crystal  space group  system  method  remark  result  experiment
Ga₃Al₅N₄P₄  Pm  mercury atom occupying a gallium lattice site (HgGa) (next to 3 N and 1 P), 1 in 6  hybrid DFT (HSE06)  doubtful  calculated widest DOS gap near the Fermi level E_F 0.620 eV  -
In₃Ga₂P₃Sb₂  Cm  zinc atom occupying a gallium lattice site (ZnGa) (next to 2 P and 2 Sb), 1 in 6  hybrid DFT (HSE06)  -  calculated widest DOS gap near the Fermi level E_F 0.417 eV; calculated E_LUMO − E_HOMO 0.000 eV  -
Al₂B₅N₇  C2  -  hybrid DFT (HSE06)  -  calculated widest DOS gap near the Fermi level E_F 4.960 eV; calculated E_LUMO − E_HOMO 4.960 eV  -
RbKAuP  Amm2  neutral potassium antisite on the gold site (KAu), 32-atom cell  evGW@r²SCAN  -  calculated widest DOS gap near the Fermi level E_F 1.520 eV; calculated E_LUMO − E_HOMO 1.520 eV  -
In₄GaN₅  I-4  -  HSE12  -  calculated widest DOS gap near the Fermi level E_F 1.260 eV; calculated E_LUMO − E_HOMO 1.260 eV  Ga0.2In0.8N (alloy, P63mc): band gap 0.98 eV (film, 10 K, photoluminescence)
In5Ga3P8  P1  -  r²SCAN+rVV10  -  calculated widest DOS gap near the Fermi level E_F 1.311 eV; calculated E_LUMO − E_HOMO 1.311 eV  -
YHBrI  P-6m2  -  r²SCAN+D3(BJ)  -  calculated widest DOS gap near the Fermi level E_F 3.418 eV; calculated E_LUMO − E_HOMO 3.418 eV  -
MgPb₅S₂Se₄  P-1  tin atom occupying a lead lattice site (SnPb) (next to 6 Se), 1 in 20  DD-r²SCANH  -  calculated widest DOS gap near the Fermi level E_F 1.139 eV; calculated E_LUMO − E_HOMO 1.139 eV  -
Sn₂PtS₂Se₄  P3m1  -  hybrid DFT (HSE06)  -  calculated widest DOS gap near the Fermi level E_F 0.753 eV; calculated E_LUMO − E_HOMO 0.753 eV  -
α-AgGaO2  R-3m  Fe substituting for Ga, 1 in 13  DFT (r2SCAN)  -  calculated widest DOS gap near the Fermi level E_F 1.067 eV; calculated E_LUMO − E_HOMO 1.067 eV  undoped AgGaO2 (R-3m): optical gap 2.4 eV (powder, optical onset)
HgI₂Cl  P1  selenium atom occupying an iodine lattice site (SeI) (site 3 of 4), 1 in 16  HSE06+D3(BJ)  doubtful  calculated widest DOS gap near the Fermi level E_F 1.456 eV  -
double perovskite Ba₂UZnO₆  -  neutral uranium antisite on the barium site (UBa), 40-atom cell  hybrid DFT (HSE06)  doubtful  calculated widest DOS gap near the Fermi level E_F 1.871 eV  -
LiNbO3-type LiTaO₃  -  -  DD-RSH-CAM  -  calculated widest DOS gap near the Fermi level E_F 6.466 eV; calculated E_LUMO − E_HOMO 6.466 eV  band gap 4.8 eV (powder, UV-vis diffuse reflectance)
Ag₃AsO₄  P-1  sulfur atom occupying an oxygen lattice site (SO) (2-fold site), 1 in 16  hybrid DFT (HSE06)  -  calculated widest DOS gap near the Fermi level E_F 1.293 eV; calculated E_LUMO − E_HOMO 1.293 eV  undoped Ag3AsO4 (P-43n): band gap 1.55 eV (powder, diffuse reflectance)
MgZnGa4O8  R3m  Al substituting for Ga (4-fold site), 1 in 16  hybrid DFT (HSE06)  -  calculated widest DOS gap near the Fermi level E_F 4.130 eV; calculated E_LUMO − E_HOMO 4.130 eV  undoped Zn0.5Mg0.5Ga2O4 (alloy, spinel, Fd-3m): optical gap 4.75 eV (single crystal, optical absorption)
BeCd₃S₄  I-42m  -  DFT (LDA)  -  calculated widest DOS gap near the Fermi level E_F 1.604 eV; calculated E_LUMO − E_HOMO 1.604 eV  -
Na2MnGeO4  Pc  -  DD-r²SCANH  -  calculated widest DOS gap near the Fermi level E_F 4.519 eV; calculated E_LUMO − E_HOMO 4.519 eV; largest atomic spin magnetic moment 4.298 μ_B  -
1T-TiS₂  P-3m1  nickel atom occupying a titanium lattice site (NiTi), 1 in 9  PBE0  -  calculated widest DOS gap near the Fermi level E_F 1.202 eV; calculated E_LUMO − E_HOMO 1.202 eV  undoped TiS2 (CdI2 type, P-3m1): band gap 0.3 eV (single crystal)
GeGa₄Se₇  Pc  arsenic atom occupying a selenium lattice site (AsSe) (site 2 of 7), 1 in 28  r²SCAN+D3(BJ)  -  calculated widest DOS gap near the Fermi level E_F 1.373 eV; calculated E_LUMO − E_HOMO 0.527 eV  -
Cs₅Nb₂S₄Br₉  Immm  neutral niobium antisite on the bromine site (NbBr) (site 1 of 3), 40-atom cell  vdW-DF2  doubtful  calculated widest DOS gap near the Fermi level E_F 0.566 eV  -
In₂Al₂PSb₃  P1  bismuth atom occupying an antimony lattice site (BiSb) (site 2 of 3), 1 in 12  HISS+SOC  -  calculated widest DOS gap near the Fermi level E_F 0.874 eV; calculated E_LUMO − E_HOMO 0.874 eV  -
SrSiO3  Pm-3m  Ni substituting for Si, 1 in 8  DFT-PBEsol  doubtful: the moment doesn't fit the electron count, so bands are partly filled on this k-mesh  calculated widest DOS gap near the Fermi level E_F 2.189 eV; calculated E_LUMO − E_HOMO 0.000 eV  -
Cs2PtF6  P-3m1  Sr substituting for Cs, 25% Sr  mBJ  -  calculated widest DOS gap near the Fermi level E_F 3.377 eV; calculated E_LUMO − E_HOMO 2.335 eV  -
rock-salt InN  -  palladium atom occupying an indium lattice site (PdIn), 1 in 16  hybrid DFT (HSE06)  -  calculated widest DOS gap near the Fermi level E_F 0.957 eV; calculated E_LUMO − E_HOMO 0.000 eV  undoped InN (P63mc): band gap 0.7 eV (approximate)
Sc3In2Al2N7  R3m  -  r²SCAN+SOC  -  calculated widest DOS gap near the Fermi level E_F 1.329 eV; calculated E_LUMO − E_HOMO 1.329 eV  -
Cu₂ZnGeTe₄  I-42m  -  HISS  doubtful  calculated widest DOS gap near the Fermi level E_F 0.822 eV  -
NbWMoCu  F-43m  cobalt atom occupying a copper lattice site (CoCu), 1 in 8  PBE0  doubtful  calculated widest DOS gap near the Fermi level E_F 0.615 eV; calculated E_LUMO − E_HOMO 0.615 eV  -
Ga₃Al₄P₆As  Cm  neutral gallium vacancy (VGa) (site 1 of 3), 28-atom cell  DFT (r2SCAN)  doubtful: the moment doesn't fit the electron count, so bands are partly filled on this k-mesh  calculated widest DOS gap near the Fermi level E_F 1.271 eV; calculated E_LUMO − E_HOMO 0.000 eV  -
K₂TeBr₄I₂  C2/m  neutral iodine antisite on the tellurium site (ITe), 36-atom cell  r²SCAN+rVV10  -  calculated widest DOS gap near the Fermi level E_F 0.515 eV; calculated E_LUMO − E_HOMO 0.515 eV  -
chalcopyrite ZnSiP2  I-42d  Ti substituting for Si, 1 in 10  hybrid DFT (HSE06)  -  calculated widest DOS gap near the Fermi level E_F 1.845 eV; calculated E_LUMO − E_HOMO 1.845 eV  ZnSiP2 (chalcopyrite, I-42d): band gap 2.1 eV (earlier experiments on single crystals)
CaTlTeI  -  S substituting for I in a sheet, 1 in 9  r²SCAN+D3(BJ)  -  calculated widest DOS gap near the Fermi level E_F 2.463 eV; calculated E_LUMO − E_HOMO 0.232 eV  -
In₂SSeTe  -  neutral indium vacancy (VIn) (5-fold site) in a sheet, 35-atom cell  DFT-PBEsol  -  calculated widest DOS gap near the Fermi level E_F 0.251 eV; calculated E_LUMO − E_HOMO 0.000 eV  -